Computed values

* SnPtMg₂ in P6₃/mmc, hexagonal: r2SCAN volume per atom 19.5 Å3/atom
* Cu₃Rh in Pmmm, orthorhombic: PBEsol volume per atom 12.0 Å3/atom
* Pd₃Hf in Pm-3m, cubic: optB86b-vdW volume per atom 15.7 Å3/atom; vs experiment: Pd3Hf (P63/mmc): volume 15.57 Å³/atom (diffraction)
* Ti₄GeSi₇ in P4mm, tetragonal: PBEsol volume per atom 14.2 Å3/atom